Calculated properties

At the EAM (force field) level, PdAu (space group P-6m2) shows an atomic volume of 15.9 Å^3/atom.
At the DFT (PBEsol) level, AlRhRuTi (space group P4mm, No. 99) shows an atomic volume of 13.7 Å^3/atom.
According to r2SCAN meta-GGA, spinel germanium nitride has an atomic volume of 10.0 Å^3/atom.
At the r2SCAN meta-GGA level, AlSi₂ (space group R3̄m, No. 166) shows an atomic volume of 17.4 Å^3/atom.
According to MACE-MPA-0 (machine-learned potential), AlGaO₃ (space group R3c, No. 161) has an atomic volume of 9.3 Å^3/atom.
According to EAM (force field), gold (Au) (space group Im3̄m, No. 229) has an atomic volume of 16.7 Å^3/atom. Measurements on Au (Fm-3m) find a volume of 16.88 Å³/atom (293 K, diffraction).
At the SevenNet-l3i5 (machine-learned potential) level, chalcopyrite cadmium germanium phosphide shows an atomic volume of 23.2 Å^3/atom. In experiments on it, the volume is 22.15 Å³/atom (diffraction).
According to SevenNet-l3i5+D3(BJ) (machine-learned potential), α-quartz BeF2 (space group P3121) has an atomic volume of 11.0 Å^3/atom. In the lab, it shows a volume of 11.21 Å³/atom (100 K, diffraction).
At the DFT (PBE) level, ordered W₀.₅Mo₀.₅O₂ (space group Cmmm, No. 65) shows an atomic volume of 11.2 Å^3/atom.
At the DFT (PBEsol) level, Al₃As₃Ga₂P₂ (space group Cm, No. 8) shows an atomic volume of 21.8 Å^3/atom.
At the DFT-LDA level, chalcopyrite zinc silicon phosphide (space group I4̄2d, No. 122) shows an atomic volume of 18.3 Å^3/atom.
According to DFT (PBE), In4Si3GeO14 (space group R-3m) has an atomic volume of 10.1 Å^3/atom.
According to DFT (PBEsol), selenium (Se) (space group Pbam, No. 55) has an atomic volume of 22.1 Å^3/atom. In experiments on Se (P21/c), the volume is 29.25 Å³/atom (150 K, diffraction).
At the DFT (PBE) level, fcc ruthenium shows an atomic volume of 14.0 Å^3/atom. Measurements on Ru (P63/mmc) find a volume of 13.55 Å³/atom (diffraction).
At the DFT (PBE) level, CaAg3 (space group Pm-3m) shows an atomic volume of 21.3 Å^3/atom.
At the PET-OMat-S (machine-learned potential) level, AsFe₄S₄Sb₃ (space group P1, No. 1) shows an atomic volume of 16.1 Å^3/atom.
According to DFT (PBEsol), Sc3InN4 (space group R-3m) has an atomic volume of 11.5 Å^3/atom.
At the DFT (PBEsol) level, TaWO4 (space group Cmmm) shows an atomic volume of 11.3 Å^3/atom.
According to PET-OMAD-S (machine-learned potential), ordered Ga₀.₆Al₀.₄Sb (space group Cm, No. 8) has an atomic volume of 28.8 Å^3/atom.
According to DFT (PBEsol), FeO₆Sb₂Sc (space group R3m, No. 160) (remark: not the ground state) has an atomic volume of 13.8 Å^3/atom.
According to LAK, KO₂₄P₆RbSn₈ (space group R3, No. 146) has an atomic volume of 17.7 Å^3/atom.
At the PET-MAD-S 1.6 (machine-learned potential) level, zincblende zinc selenide (space group F4̄3m, No. 216) shows an atomic volume of 22.7 Å^3/atom. Experiment gives ZnSe (F-43m) a volume of 22.76 Å³/atom (diffraction).
At the SevenNet-0 (machine-learned potential) level, ordered Sn₀.₅Ge₀.₅O₂ (space group P2₁/c, No. 14) shows an atomic volume of 11.1 Å^3/atom.
At the r²SCAN+rVV10 level, ordered Hf₀.₅Zr₀.₅S₂ (space group P2/m, No. 10) shows an atomic volume of 22.5 Å^3/atom.
At the EAM (force field) level, face-centered cubic silver shows an atomic volume of 17.1 Å^3/atom. Experiment gives it a volume of 17.06 Å³/atom (diffraction).
At the bond-order (force field) level, cubic cadmium selenide (space group F4̄3m, No. 216) shows an atomic volume of 27.6 Å^3/atom. When CdSe (P63mc) is measured, the volume is 28.05 Å³/atom (diffraction).
At the DFT (PBEsol) level, MoW₆ (space group C2/m, No. 12) shows an atomic volume of 15.6 Å^3/atom.
At the SevenNet-0 (machine-learned potential) level, Ba2SrCaZr4O12 (space group I4/mmm) shows an atomic volume of 15.0 Å^3/atom.
At the SevenNet-0+D3(BJ) (machine-learned potential) level, titanium orthosilicate (TiSiO₄) (space group Cmmm, No. 65) shows an atomic volume of 9.2 Å^3/atom.
At the MACE-MPA-0 (machine-learned potential) level, Ni₆Pt (space group C2/m, No. 12) shows an atomic volume of 11.7 Å^3/atom.
According to PET-OMat-S (machine-learned potential), ordered Ta₀.₅Nb₀.₅P (space group Pc, No. 7) has an atomic volume of 16.0 Å^3/atom.
At the DFT (PBE) level, Ag2CuAl2 (space group Immm) shows an atomic volume of 15.9 Å^3/atom.